HSE06+D3 run on C6H8N2O2 [P21/c] finished: V/N = 9 A^3/atom [measured: volume = 9.31 Å³/atom (293 K, diffraction)]
DFT (PBEsol) run on CuTiN2 [Pnma] finished: E_f = -0.7 eV atom⁻¹